First-principles data

Within DFT-HSE06, tetragonal LaSnO<sub>2</sub>Br in I4mm is found to have a computed band-gap energy of 3.29 eV.
Within DFT-HSE06, tetragonal Pb<sub>4</sub>Zr<sub>3</sub>O<sub>10</sub> in I4/mmm is found to have a computed band-gap energy of 3.15 eV.
monoclinic VPt<sub>4</sub> in C2/m was studied in DFT-r2SCAN, where its computed band-gap energy equals 0.00 eV.
monoclinic CsH<sub>3</sub>Cu<sub>2</sub>S<sub>2</sub>O<sub>10</sub> in C2/m was studied in HLE17, where its computed band-gap energy equals 0.00 eV.
Within r2SCAN+D3(BJ), monoclinic C<sub>6</sub>Br<sub>4</sub>S<sub>4</sub> in P2<sub>1</sub>/c is found to have a computed band-gap energy of 1.28 eV.
tetragonal cesium lead bromide ((001) biaxial strain, ε<sub>∥</sub> = +2.4%, ε<sub>⊥</sub> = 0) was studied in DD-RSH-CAM, where its computed band-gap energy equals 3.39 eV.
Within DFT-PBEsol, SrCuSi2 in Cmcm is found to have a computed band-gap energy of 0.00 eV.
Within evGW@r2SCAN, rhombohedral ordered In<sub>0.5</sub>Ga<sub>0.5</sub>S<sub>0.5</sub>Se<sub>0.5</sub> in R3m is found to have a computed band-gap energy of 1.90 eV.
Within DFT (LDA), Ga2Al10AsP7Sb4 in Cm is found to have a computed band-gap energy of 0.00 eV.
cubic strontium aluminum niobate in Fm-3m was studied in DFT-HSE06, where its computed band-gap energy equals 4.61 eV.
Within TASK, tetragonal Bi<sub>2</sub>VAsO<sub>8</sub> in I-4 is found to have a computed band-gap energy of 3.03 eV.
CaTi2O4-type magnesium aluminate ((001) biaxial strain, ε<sub>∥</sub> = +3.6%, ε<sub>⊥</sub> = 0) was studied in DFT-PBEsol, where its computed band-gap energy equals 4.19 eV.
Experiment gives Nb5Si3 (I4/mcm) at ambient pressure a band gap of 0 eV (metallic, no gap). Within DFT-HSE06, tetragonal pentaniobium trisilicide in I4/mcm (at 12 GPa) is found to have a computed band-gap energy of 0.00 eV.
In experiments on In3Al2P5 (alloy, P63mc), the band gap is 2.23 eV (nanostructure, 300 K, photoluminescence). Within DFT-HSE06, In3Al2P5 in P4/mmm is found to have a computed band-gap energy of 0.00 eV.
Ag3CuRu2 in Amm2 (+1.5% biaxial strain in the (001) plane) was studied in DFT-PBEsol, where its computed band-gap energy equals 0.00 eV.
CrHfF6 in I4/mmm (at 3 GPa) was studied in DFT-HSE06 (remark: doubtful), where its computed band-gap energy equals 3.16 eV.
Within DFT-PBEsol, Ti2Pt6B in Fm-3m is found to have a computed band-gap energy of 0.00 eV.
Measurements on AlN (P63mc) find a band gap of 6.2 eV (2H, 300 K). wurtzite aluminum nitride in P6<sub>3</sub>mc was studied in DFT-HSE06, where its computed band-gap energy equals 5.62 eV.
Within GFN1-xTB (tight binding), trigonal PbGe<sub>8</sub>Si<sub>3</sub> in P3m1 is found to have a computed band-gap energy of 0.00 eV.
Within DFT-HSE06, Zr2Cu3AgSi4 in C222 is found to have a computed band-gap energy of 0.00 eV.
Within HISS, orthorhombic NbRu<sub>4</sub>Al<sub>3</sub> in Cmmm (ε<sub>biax</sub> = -0.8% in the (100) plane) is found to have a computed band-gap energy of 0.00 eV.
tetragonal cobalt distannide in I4/mcm was studied in LDA (VWN), where its computed band-gap energy equals 0.00 eV.
Within DFT (LDA), Ag6Pd in R-3 is found to have a computed band-gap energy of 0.00 eV.
As measured, unstrained Y2C (R-3m) has a band gap of 0 eV (metallic, no gap). Within mBEEF, diyttrium carbide electride (+2.25% [11-20]/[0001] shear strain) is found to have a computed band-gap energy of 0.00 eV.